formula & space group & system & theory & remark & result & measured \\
\hline
wurtzite AlSb & P63mc & +2% biaxial strain in the (10-10) plane, other dimensions held & PET-OMat-S (machine-learned potential) & - & E(ε) − E(0) 8.192 meV per atom; avg. in-plane stress (+ = tension) 2.098 GPa & - \\
CaCl2 & - & freestanding sheet, biaxially strained in plane by -1.2% & r2SCAN & - & ⟨dNN⟩ 2.741 Å; distance between the outermost atomic planes 2.862 Å; distance from calcium to the closest atom in its first coordination shell 2.741 Å; longest Ca bond length in the first coordination shell 2.741 Å & - \\
monoclinic ordered Hf0.75Zr0.25S2 & C2/m, No. 12 & - & LDA & - & theoretical band gap 0.6 eV & - \\
orthorhombic Rb2S3 & Cmc2_1, No. 36 & at the lattice parameters of Cs2S3 & PBE & - & direction-averaged hole mass mh (harmonic mean) 3.868 m_e & - \\
MgCdZn4O6 & P3m1 & +1% uniaxial strain along [1-100] & HSE06@PBE & - & theoretical lowest direct bandgap 1.790 eV & - \\
rocksalt InN & - & - & PBE+SOC & doubtful: so small a gap may close between the k-points & theoretical band gap 0.0 eV & InN (P63mc): band gap = 0.7 eV (approximate) \\
hexagonal Sn2SbCl & P-6m2, No. 187 & - & LDA & - & compression modulus 45 GPa & - \\
HfTiCSi & R3m & +1.5% biaxial strain in the (0001) plane & CHGNet 0.3.0 (machine-learned potential) & - & E(ε) − E(0) 3.857 meV per atom; avg. in-plane stress (+ = tension) 2.824 GPa & - \\
double perovskite Ba2YNbO6 & - & biaxial ε∥ = +1.5%, (110) plane & PBEsol & - & volume 15 Å³/atom & unstrained Ba2YNbO6 (Fm-3m): volume = 14.99 Å³/atom (diffraction) \\
orthorhombic YSc4N5 & Immm, No. 71 & - & PBE & - & longest Sc bond length in the first coordination shell 2.338 Å & - \\
hexagonal diamond Si & P63/mmc & +2.4% uniaxial strain along [1-100], other dimensions held & SCC-DFTB (tight binding) & without LO-TO splitting & ω_max(Γ) 502 cm⁻¹ & unstrained Si (4-layer polytype, P63/mmc): highest zone-centre phonon = 516 cm⁻¹ (powder, Raman at room temperature) \\
monoclinic ZrGeSiO6 & P2, No. 3 & - & PBEsol & - & volume 18 Å³/atom & - \\
Mo2S3Se & - & sheet & r2SCAN & - & ⟨dNN⟩ 2.432 Å; distance between the outermost atomic planes 3.432 Å; lattice parameter a 3.204 Å; unit cell dimension b 5.807 Å; mean bond length between the Mo site and its 6 nearest neighbours 2.474 Å & - \\
monoclinic In3Ga2AlN6 & Cm, No. 8 & - & r2SCAN & - & electron effective mass 0.13 m_e & - \\
Mo3ReS8 & Pmm2 & +1% uniaxial strain along [100], other dimensions held & optB88-vdW & - & mean density of states in a window of roughly ±0.4 eV centred on EF 0.249 states/eV per atom & - \\
triclinic Ba5Co2Cr3O14 & P1, No. 1 & - & PBE+U & - & magnetization M 0.1 μ_B/atom & - \\